First-principles data

monoclinic Ca1 Dy1 N2 Nb1 O4 Ti1 (P2₁) | HSE06 (remark: 4f levels left out) | calculated E_g (direct): 3.06 eV
orthorhombic In1 K1 Sb4 (Pnma) | HSEsol | calculated E_g (direct): 0.70 eV | bandgap calculated with spin–orbit coupling (SOC): 0.57 eV | ρ_calc: 5.16 g/cm3 | energy relative to competing phases: 0 meV atom⁻¹
tetragonal neodymium niobate (I4₁/amd) | r2SCANh (remark: 4f levels left out) | calculated E_g (direct): 5.59 eV | bandgap calculated with spin–orbit coupling (SOC): 5.56 eV
orthorhombic Ba4 Mn3 O10 (Cmce) | r2SCAN+U | calculated E_g (direct): 2.45 eV
monoclinic Cr5 Ga1 Se8 (C2/m) | HSE06 | calculated E_g (direct): 0.95 eV | bandgap calculated with spin–orbit coupling (SOC): 0.82 eV
SOF2 (Pmn21) | HSE06 | calculated E_g (direct): 7.07 eV
SnTa2O6 (P-31m) | HSE06 | calculated E_g (direct): 3.26 eV
V2O5 (P4/nmm) | r²SCAN | calculated E_g (direct): 1.34 eV; vs measured: V2O5 (Pmmn): smallest direct gap 2.3 eV (powder, diffuse reflectance)
LaP (P63/mmc) | HSEsol | calculated E_g (direct): 0.43 eV | ρ_calc: 5.18 g/cm3 | energy relative to competing phases: 42 meV atom⁻¹; vs measured: LaP (cubic, Fm-3m): density 5.18 g/cm³
anatase hafnium dioxide (I4₁/amd) | HSE06 | calculated E_g (direct): 6.39 eV | ρ_calc: 8.30 g/cm3 | energy relative to competing phases: 9 meV atom⁻¹; vs measured: HfO2 (monoclinic, P21/c): smallest direct gap 5.61 eV (powder, 300 K, diffuse reflectance); HfO2 (phase not stated): density 10.2 g/cm³
hexagonal As2 Ca1 O6 (P6₃/mcm) | r²SCAN | calculated E_g (direct): 4.65 eV
tetragonal Al2 Au1 Cu1 Te4 (I4̄2m) | HSE06 | calculated E_g (direct): 1.27 eV | ρ_calc: 5.96 g/cm3 | energy relative to competing phases: 29 meV atom⁻¹
K2Cd2Te3 (P41212) | HSE06 | calculated E_g (direct): 1.93 eV; vs measured: K2Cd2Te3 (P21/c): band gap 1.93 eV (optical)
orthorhombic iodine bromide (Cmcm) | HSE06+D3 | calculated E_g (direct): 2.57 eV | ρ_calc: 4.80 g/cm3 | energy relative to competing phases: -32 meV atom⁻¹; vs measured: IBr (Cmc21): density 4.4 g/cm³
sulvanite-type copper vanadium telluride | HSE06 | calculated E_g (direct): 1.34 eV | bandgap calculated with spin–orbit coupling (SOC): 0.99 eV
hexagonal Al1 Li1 O5 Ta2 (P6̄c2) | HSE06 | calculated E_g (direct): 1.59 eV